r2SCAN predicts that Tl2SnS3 (space group Cmc21) has a volume of 29 Å^3/atom. As measured, Tl2SnS3 (C2/m) has a volume of 27.15 Å³/atom (diffraction).
r2SCAN+rVV10 gives KNaPd2S4 (space group C2/m) a volume of 21 Å^3/atom.
r2SCAN gives KLi2F3 (space group Immm) a volume of 11 Å^3/atom.
r2SCAN gives Lu3AuO (space group Pm-3m) a volume of 19 Å^3/atom.
r2SCAN+U gives Fr2CoO3 (space group Cmcm) a volume of 24 Å^3/atom.
r2SCAN+rVV10 predicts that LaBiFe2O6 (space group R-3) has a volume of 12 Å^3/atom.
HSE06 gives KCrO2 (space group R-3m) a volume of 12 Å^3/atom. In experiments on it, the volume is 11.97 Å³/atom (diffraction).
r2SCAN+rVV10 gives beta-Ga2O3 (space group C2/m) a volume of 10 Å^3/atom. When Ga2O3 (C2/m) is measured, the volume is 10.44 Å³/atom (273 K, diffraction).
r2SCAN gives defect pyrochlore TlNbO3 a volume of 15 Å^3/atom.
r2SCAN predicts that NbC (space group P63/mmc) has a volume of 12 Å^3/atom. When NbC (Fm-3m) is measured, the volume is 11.16 Å³/atom (diffraction).
r2SCAN+rVV10 predicts that La2Rh2Cl (space group P-6m2) has a volume of 26 Å^3/atom.
r2SCAN+rVV10 gives EuCO3 (space group R-3c) a volume of 14 Å^3/atom.
r2SCAN+rVV10 gives Rb2NiO3 (space group Cmcm) a volume of 16 Å^3/atom.
PBE gives ScSbO4 (space group I41md) a volume of 12 Å^3/atom.
r2SCAN predicts that La2Ni3Th2O10 (space group I4/mmm) has a volume of 12 Å^3/atom.
HSEsol predicts that ordered In0.5Al0.5P (space group Cm) has a volume of 22 Å^3/atom.
PBEsol predicts that Li3CuSbO5 (space group P-1) has a volume of 10 Å^3/atom.
r2SCAN predicts that ZrMnAl (space group Amm2) has a volume of 17 Å^3/atom.
r2SCAN predicts that Ni4BeAl2Si (space group P1) (no spin) has a volume of 11 Å^3/atom.
r2SCAN+rVV10 predicts that AgYTe2 (space group P3m1) has a volume of 31 Å^3/atom.
r2SCAN+rVV10 gives K2AuAsS4 (space group P21/m) a volume of 26 Å^3/atom.
PBE predicts that Ba3SbBO3 (space group P63/mmc) has a volume of 25 Å^3/atom.
r2SCAN+U predicts that K2MoTeF5 (space group P-1) has a volume of 21 Å^3/atom.
PBE predicts that LiRh (space group Pm-3m) has a volume of 12 Å^3/atom.
r2SCAN gives Cs2CdGeI6 (space group Pm) a volume of 43 Å^3/atom.
r2SCAN predicts that Ba2TmNbO6 (space group Fm-3m) has a volume of 15 Å^3/atom.
vdW-DF-cx predicts that AgRuO3 (space group R-3) has a volume of 12 Å^3/atom.
r2SCAN+U gives Ba2Fe2O5 (space group C2/m) a volume of 15 Å^3/atom.
r2SCAN gives MgB2C2 (space group P-3m1) a volume of 7 Å^3/atom.
HSE06 predicts that NaLu2HF6 (space group P1) has a volume of 12 Å^3/atom.
r2SCAN gives ScTi4N5 (space group I4/m) a volume of 10 Å^3/atom.
r2SCAN gives BaCr2H6 (space group Cmmm) a volume of 12 Å^3/atom.